Calculated properties

When ordered AlAs0.2P0.8 (space group Cmc21, orthorhombic) is calculated with HSEsol, the calculated energy gap is 2.50 eV. We ran HSEsol on pyrite-type magnesium ditelluride (space group Pa-3, cubic) and found that its calculated energy gap is 1.79 eV. We ran HSE06 on MgAl2ZrN4 (space group R-3m, rhombohedral) and found that its calculated energy gap is 2.73 eV. When ZnGeP2 (chalcopyrite, I-42d) is measured, the band gap is 2.2 eV (298 K). We ran GW (G0W0@r2SCAN) on zinc germanium phosphide (space group P-42c, tetragonal) (start: r²SCAN) and found that its calculated energy gap is 1.02 eV. We ran HSE06 on NaBTeO5 (space group Pna21, orthorhombic) and found that its calculated energy gap is 4.42 eV. We ran HSEsol on Zn30OTe24S5 (space group Cm) and found that its calculated energy gap is 1.41 eV. When NaMg6AlGe3O13(OH)F (space group P-1) is calculated with HSE06, the calculated energy gap is 3.06 eV. When Y2OsRh (space group Fm-3m) is calculated with r2SCAN, the calculated energy gap is 0.00 eV. When Cs2PbS3 (space group C2/m, monoclinic) is calculated with HSE06 with spin-orbit coupling, the calculated energy gap is 2.53 eV. When KInTe2 (space group I4/mcm) is calculated with HSE06, the calculated energy gap is 1.72 eV. We ran r2SCANh on TlCuZn10S12 (space group Cm, monoclinic) and found that its calculated energy gap is 1.31 eV. When Rb2Ba3RhTa3O13 (space group Cmcm, orthorhombic) is calculated with HSE06, the calculated energy gap is 2.59 eV. Experimentally, Sn0.1Ge0.9 (alloy, Fd-3m) has a smallest direct gap of 0.53 eV (film, 59 nm, 82 K, photovoltage spectroscopy). We ran HSE06 on ordered Sn0.1Ge0.9 (space group P-1, triclinic) and found that its calculated energy gap is 0.48 eV. We ran HSE06 on NiMnF8 (space group I-4) and found that its calculated energy gap is 2.76 eV. When AgGa6Br6Cl5 (space group P1, triclinic) is calculated with evGW0, the calculated energy gap is 3.93 eV. We ran HSE06 on Y2ThGeON4 (space group I4/mcm, tetragonal) and found that its calculated energy gap is 3.55 eV. We ran r2SCAN on YbIr3Ge2 (space group Imma, orthorhombic) and found that its calculated energy gap is 0.00 eV. We ran HSEsol on BaPbTe2 (space group R-3m, rhombohedral) and found that its calculated energy gap is 2.16 eV. We ran G0W0 with spin-orbit coupling on Cs2MgTiO4 (space group Pca21, orthorhombic) and found that its calculated energy gap is 6.78 eV. When Sr3TeS2 (space group C2/m, monoclinic) is calculated with HSE06, the calculated energy gap is 2.53 eV. We ran r2SCAN on Sc35Al12N25 (space group C2/m) and found that its calculated energy gap is 0.00 eV. We ran r2SCAN on Sc2RhIn (space group Fm-3m, cubic) and found that its calculated energy gap is 0.00 eV. When silver thioarsenate (space group Pmn21, orthorhombic) is calculated with HSE06, the calculated energy gap is 1.57 eV. We ran HSE06 on Mg5Sc2O8 (space group Immm, orthorhombic) and found that its calculated energy gap is 5.85 eV. We ran DD-r2SCANH with spin-orbit coupling on LiZnSnSbO6 (space group R3) and found that its calculated energy gap is 4.62 eV. We ran TASK on GaCl2F (space group P-1, triclinic) and found that its calculated energy gap is 4.10 eV. When La4Y2O9 (space group C2/m, monoclinic) is calculated with HSE06, the calculated energy gap is 4.98 eV. When yttrium fluoride (space group P-3c1, trigonal) is calculated with DD-r2SCANH with spin-orbit coupling, the calculated energy gap is 12.84 eV. We ran GW (G0W0@r2SCAN) on Li2Mg3BeIn2Te8 (space group C2, monoclinic) (start: r²SCAN) and found that its calculated energy gap is 3.20 eV. We ran DD-r2SCANH with spin-orbit coupling on LiZnBeAlS4 (space group Pc, monoclinic) and found that its calculated energy gap is 5.49 eV. When Nb2O5 (phase not stated) is measured, the band gap is 3.4 eV (approximate). We ran DD-r2SCANH with spin-orbit coupling on niobium(V) oxide (space group C2, monoclinic) and found that its calculated energy gap is 3.92 eV. We ran HSE06 on BaSc2Se4 (space group Pnma, orthorhombic) and found that its calculated energy gap is 1.75 eV.